DFT results

| compound | space group | system | functional | result | measured |
|---|---|---|---|---|---|
| V₂Al₃ | C2/m, No. 12 | -2% uniaxial strain parallel to [001] | revTPSS | calculated energy gap 0.0 eV | - |
| NbAuAl | I4mm | - | HISS | calculated energy gap 0.0 eV | - |
| Li₂RbPS₄ | I4̄2m, No. 121 | - | r2SCAN+D4 | mean clamped-ion dielectric constant 3.817; long-wavelength index of refraction (isotropic average) 1.954; n_e − n_o 0.010 | - |
| Hf2ThO3I6 | Cm | - | r2SCAN+D3(BJ) | m_h* (harmonic average over directions) 0.435 mₑ; highest zone-center phonon frequency of the computed cell 470.9 1/cm; ThOI₂–HfOI₂ mixing energy (R3m endmembers as reference) 18.20 meV per atom | - |
| M'-type gadolinium tantalate | - | biaxial ε_∥ = +1%, (001) plane | r2SCAN0 | cell volume per atom 13 Å3/atom | unstrained GdTaO4 (P2/c): volume = 12.61 Å³/atom (diffraction) |
| MgZr₂Cu | P4mm, No. 99 | - | HSE12s | calculated energy gap 0.0 eV | - |
| Be₂Zn₂Se₃Te | R3m, No. 160 | - | DFT (r2SCAN) | calculated direct gap E_g,dir 1.506 eV | - |
| Mg₃CdO₄ | Cmmm, No. 65 | - | DFT (r2SCAN) | formation energy -2.5 eV atom⁻¹ | - |
| SrPbHf₂O₆ | Imm2, No. 44 | - | BEEF-vdW | calculated direct gap E_g,dir 3.713 eV | - |
| SnSiGe₄N₈ | Pm, No. 6 | - | DFT (r2SCAN) | static ε_r 10 | - |
| monoclinic barium bismuthate | C2/m, No. 12 | biaxial ε_∥ = -1%, (001) plane | SevenNet-l3i5 (machine-learned potential) | E(ε) − E(0) 1.740 meV per atom; average in-plane normal stress (+ tensile, − compressive) -1.626 GPa | - |
| CdZn₃Hg₂S₅Se | Cm, No. 8 | biaxial ε_∥ = +3.6%, (001) plane | r2SCANh+SOC | calculated energy gap 1.3 eV | - |